1. Y2Al3Si2 (space group C2/m): r2SCAN B0 92 GPa
2. D022-MgAl3 (space group I4/mmm): r2SCAN B0 75 GPa
3. fluorite ThO₂: r2SCAN B0 200 GPa [measured: bulk modulus = 195.3 GPa]
4. B2 FeCo: r2SCAN B0 201 GPa [measured: bulk modulus = 188 GPa (300 K)]
5. Ge1 In2 Te1 (space group #122): r2SCAN+rVV10 B0 45 GPa
6. scandium titanium arsenide ScTiAs (space group #129): r2SCAN B0 114 GPa
7. Sb1 Se2 (space group #12): r2SCAN+rVV10 B0 29 GPa
8. lithium yttrium sulfide LiYS₂ (space group #166): r2SCAN+rVV10 B0 54 GPa
9. SrPdSb (space group Pnma): PBEsol B0 71 GPa
10. Ge1 Te2 (space group #122): r2SCAN+rVV10 B0 16 GPa
11. ullmannite-type PdSbS: r2SCAN B0 95 GPa
12. K2Mn2Si3O9 (space group Pc): r2SCAN B0 59 GPa